Calculated properties

r2SCAN predicts that KNpIrH6 (potassium neptunium iridium hydride) in P4/nmm, No. 129 has a largest atomic moment of 3.66 μB and a size of the spin polarisation at Fermi level of 38 %. r2SCAN gives LiBaMnAs2 (lithium barium manganese arsenide) in I-4m2, No. 119 a net moment of 0.80 μB/atom. r²SCAN+U predicts that K2NiRhO6 in C2/c has an energy of formation of -1.12 eV/atom. DD-RSH-CAM with spin-orbit coupling predicts that Li2SrCaH6 (lithium strontium calcium hydride) in P4/mmm, No. 123 has a calculated excess of the least direct gap over the band gap by DD-RSH-CAM of 0.02 eV. r2SCAN gives NaPtAs in P4/nmm a volume of 21.0 Å³/atom. r2SCAN predicts that Cs2Zn3N2S in P-1, No. 2 has a density of 4.30 g/cm³, an energy above competing phases of 67 meV/atom and a cohesive energy of 2.71 eV/atom. r²SCAN+rVV10 gives Tl2S (thallium sulfide) in P31m, No. 157 a bulk modulus of 22 GPa. r²SCAN+U gives Ca2Ni3Mn2O12 (calcium nickel manganese oxide) in P-1, No. 2 a net moment of 0.00 μB/atom. r2SCAN predicts that Pb2ZnOsO6 (lead zinc osmium oxide) in C2/m, No. 12 has a largest atomic moment of 0.95 μB, a magnetisation of 0.19 T, a size of the spin polarisation at Fermi level of 100 % and a lead of parallel spins over the best other order of 27 meV per magnetic atom. PBE gives KMnCrF6 (potassium manganese chromium fluoride) in F-43m, No. 216 a density of 3.25 g/cm³, an energy above competing phases of -10 meV/atom and a cohesive energy of 4.39 eV/atom. Measurements on KMnCrF6 (tetragonal) find a density of 3.377 g/cm³ (X-ray density). r2SCAN predicts that Ba2HgSb2 in Cmc21 has a volume of 38.4 Å³/atom. HSE06 gives Rb2PdH2 (rubidium palladium hydride) in I4/mmm, No. 139 a volume of 24.4 Å³/atom. PBE gives BiBr3 (bismuth bromide) in Imma, No. 74 an energy of formation of -0.71 eV/atom. Experimentally, BiBr3 (P21/c) has a formation enthalpy of -276 kJ/mol (at 298 K). PBEsol+DMFT at 600 K with a fixed double counting, paramagnetic gives the Ti-V-Mn compound TiVMn in Cmcm, No. 63 (double counting: fixed, kelvin: 600) a paramagnet's gap by DMFT of 0.0 eV, a mass enhancement by DMFT of 1.3, an electronic heat capacity coefficient γ by DMFT, per formula unit of 6.3 mJ/(mol K²), a paramagnet's largest lasting local moment along one axis by DMFT of 0.3 μB and a largest instantaneous local moment along one axis by DMFT of 2.12 μB. r²SCAN+rVV10 gives Li3Mn2AsTe2 in P4/nmm, No. 129 a net moment of 0.00 μB/atom. PBE gives CdCrCl4 in I41md an energy of formation of -1.03 eV/atom. r²SCAN+rVV10 gives Cs2WS4 in Ama2 a volume of 36.0 Å³/atom. As measured, Cs2WS4 (Pnma) has a volume of 33.20 Å³/atom (170 K, diffraction). r2SCAN predicts that antifluorite Rb2Te in Fm-3m has a density of 3.17 g/cm³ and a cohesive energy of 2.46 eV/atom. As measured, Rb2Te (phase not stated) has a density of 3.62 g/cm³ (pycnometric). r²SCAN+rVV10 predicts that Mn2Ni2P2O in I4/mmm, No. 139 has a net moment of 0.00 μB/atom. r²SCAN+rVV10 predicts that Cs4SrCdSe4 in I222 has a net moment of 0.00 μB/atom. r2SCAN gives Gd2ReO5 (gadolinium rhenium oxide) in I4/m, No. 87 a volume of 13.6 Å³/atom. When Gd2ReO5 (P4/n) is measured, the volume is 13.13 Å³/atom (diffraction). r²SCAN+rVV10 gives anti-PbCl2-type Rb2S a volume of 34.1 Å³/atom. As measured, Rb2S (Fm-3m) has a volume of 37.31 Å³/atom (diffraction). r2SCAN predicts that Ruddlesden–Popper Sr3V2O7 in I4/mmm, No. 139 has a bulk modulus of 159 GPa. HSE06 gives Ac2ZrSeS4 in Pmc21, No. 26 a calculated band gap of 0.96 eV. PBE predicts that SmCrO3 (samarium chromium oxide) in R-3c, No. 167 (remark: 4f moments left out) has a largest atomic moment of 2.23 μB, a magnetisation of 0.00 T and a lead of parallel spins over the best other order of -84 meV per magnetic atom. HSE06 gives NaLi5B2N4 in P-1 a volume of 10.2 Å³/atom. PBE gives LiNdS2 (lithium neodymium sulfide) in R-3m, No. 166 a shear modulus of 22 GPa and a Young's modulus of 57 GPa. r2SCAN predicts that MgAuIn in Pnma has a shear modulus of 19.3 GPa and a Young's modulus of 53 GPa. r2SCAN gives KTa2Se6 (potassium tantalum selenide) in C2/m, No. 12 an energy of formation of -0.87 eV/atom. G₀W₀@r²SCAN gives cubic perovskite LiSrH3 a least direct gap by G0W0 from r2SCAN of 5.14 eV and an excess of the least direct gap over the band gap by G0W0 from r2SCAN of 1.20 eV. r2SCAN predicts that the Th-Au-Sn compound Th2Au2Sn in Cmmm, No. 65 has a volume of 24.9 Å³/atom. r2SCAN predicts that BaPd4Ge4 (barium palladium germanide) in I422, No. 97 has a density of 7.86 g/cm³, a cohesive energy of 4.31 eV/atom and a states at Fermi level of 0.257 per eV per atom.